First-principles data

monoclinic CdGa$_{4}$Sb$_{4}$S (Cm, #8) was studied in HSE, where its volume equals 28 Å³/atom.

Within PET-MAD-S 1.6 (machine-learned potential), Cd8S6TeSe (Pm) is found to have a volume of 27 Å³/atom.

Within MACE-MPA-0 (machine-learned potential), tetragonal Sr$_{2}$CoOsO$_{6}$ is found to have a volume of 13 Å³/atom.

monoclinic Cd$_{4}$FeOTe$_{2}$Se$_{2}$ (C2, #5) was studied in r²SCAN, where its volume equals 27 Å³/atom.

monoclinic Y$_{5}$CS$_{5}$ (C2/m, #12) was studied in r²SCAN+SOC, where its volume equals 22 Å³/atom.

monoclinic HfZrSn$_{2}$S$_{8}$ (C2/m, #12) was studied in PET-MAD-S 1.6+D3(BJ) (machine-learned potential), where its volume equals 23 Å³/atom.

rhombohedral Ru$_{3}$PtAl$_{4}$ (R-3m, #166) was studied in GGA-PBEsol, where its volume equals 13 Å³/atom.

SrIn2N2 (P63/mmc) was studied in GGA-PBEsol, where its volume equals 17 Å³/atom.

Cu2Sn3Pb (Pn-3m) was studied in HISS, where its volume equals 23 Å³/atom.

Nb5Cu (P2/m) was studied in HISS+SOC, where its volume equals 17 Å³/atom.

Measurements on AgH3NBr (P21/m) find a volume of 13.75 Å³/atom (100 K, diffraction). monoclinic AgH$_{3}$NBr (P2$_{1}$/m, #11) was studied in r²SCAN, where its volume equals 14 Å³/atom.

triclinic Y$_{4}$Mg$_{6}$SiGe$_{3}$ (P1, #1) was studied in SevenNet-l3i5 (machine-learned potential), where its volume equals 23 Å³/atom.

orthorhombic Zn$_{3}$HgS$_{3}$Se (Amm2, #38) was studied in GGA-PBEsol, where its volume equals 21 Å³/atom.

Within GGA-PBEsol, Nb2S3 (C2/m) is found to have a volume of 17 Å³/atom.

Within LDA, CsCl-type FeSi is found to have a volume of 10 Å³/atom.

NbIrIn (P-62m) was studied in PET-OMat-S (machine-learned potential), where its volume equals 18 Å³/atom.

Within SevenNet-0 (machine-learned potential), rhombohedral KIBr$_{2}$ (R-3m, #166) is found to have a volume of 52 Å³/atom.

Within HSE06+D3, orthorhombic LaBrI$_{2}$ (Cmcm, #63) is found to have a volume of 38 Å³/atom.

cubic Ca$_{6}$HfS$_{8}$ (Fm-3m, #225) was studied in PET-OMAD-S (machine-learned potential), where its volume equals 23 Å³/atom.

Within GGA-PBEsol, orthorhombic Co$_{2}$Zn$_{2}$SnGe (Amm2, #38) is found to have a volume of 15 Å³/atom.

Within PET-OMAD-S (machine-learned potential), CaAu2GeS4 (I222) is found to have a volume of 23 Å³/atom.

Within r²SCAN, tetragonal YPt$_{3}$As (I4mm, #107) is found to have a volume of 18 Å³/atom.

Sc4HfAl2 (R-3m) was studied in r²SCAN, where its volume equals 21 Å³/atom.

Within GGA-PBEsol, tetragonal TiIrCoAl (P4mm, #99) is found to have a volume of 13 Å³/atom.

In experiments on SnGeS3 (P21/c), the volume is 24.47 Å³/atom (diffraction). Within rev-vdW-DF2, SnGeS3 (P21/c) is found to have a volume of 24 Å³/atom.

Within GGA-PBEsol, HfSnSe2Te2 (C2/m) is found to have a volume of 28 Å³/atom.

tetragonal Zr$_{4}$Ni$_{4}$LiAg (P4/m, #83) was studied in optPBE-vdW, where its volume equals 17 Å³/atom.

triclinic W$_{2}$Ru$_{3}$Pt (P1, #1) was studied in r²SCAN+rVV10, where its volume equals 15 Å³/atom.

Within r²SCAN, monoclinic Ni$_{2}$Cu (C2/c, #15) is found to have a volume of 11 Å³/atom.

Within PET-OMat-S (machine-learned potential), monoclinic Pd$_{3}$NiGe$_{8}$ (C2, #5) is found to have a volume of 17 Å³/atom.

triclinic RbICl (P-1, #2) was studied in HSE, where its volume equals 43 Å³/atom.

In the lab, YRh (Pm-3m) shows a volume of 19.77 Å³/atom (diffraction). CsCl-type YRh was studied in HSE, where its volume equals 20 Å³/atom.